| crystal | space group | experimental value | functional | volume [Å3/atom] |
|---|---|---|---|---|
| B3Ca4LiN6 | Im-3m | volume 12.86 Å³/atom (diffraction) | DFT-r2SCAN | 12.7 |
| GdFeO3-type BaS3Zr | - | - | r2SCANh | 25.1 |
| Cr3KO8 | C2/m | volume 14.85 Å³/atom (diffraction) | DFT-HSE06 | 15.4 |
| C4N10O2 | P2_1/c | - | r2SCAN+rVV10 | 12.5 |